monoclinic K1 La1 Se4 Si1 [P2_1], neutral selenium antisite on the silicon site, 28-atom cell, from the pure elements by HSE06 → defect formation energy 3.64 eV
orthorhombic Ag1 Cs1 Se4 [P2_12_12_1], neutral vacant silver site, 24-atom cell by r2SCAN → mean outward shift of the defect site's first shell of neighbours 0.173 Å, largest shift of a host atom 0.656 Å
K2NiF4-type Ca2SiO4 [I4/mmm], Cu substituting for Ca, 1 in 10 by PBEsol → net spin moment of the cell 1 μB, largest spin moment on one atom 0.488 μB
rhombohedral Co3 Ir1 Zr2 [R-3m] by r2SCAN → lattice constant a 4.888 Å, lattice constant c 12.40 Å
monoclinic Mo4 S4 Se3 Te1 [Cm], neutral interstitial tellurium, 24-atom cell by r2SCAN+D3(BJ) → largest shift of a host atom 2.909 Å
triclinic Cu2 Ge1 S2 Se2 Zn1 [P1] by HSE06 → computed band gap 1.28 eV; vs measured: Cu2 Ge1 S2 Se2 Zn1 (alloy, I-4): band gap = 1.69 eV (film, external quantum efficiency edge)
(11-20)-oriented hexagonal Au3 Pt1 surface [P-6m2], 4.2 Å film by PBEsol (remark: doubtful) → density of states within about 0.2 eV of the Fermi level 0.648 states/eV per atom
(110)-oriented monoclinic In3 Se4 surface [C2/m], 11.4 Å film by PBEsol → work function 4.64 eV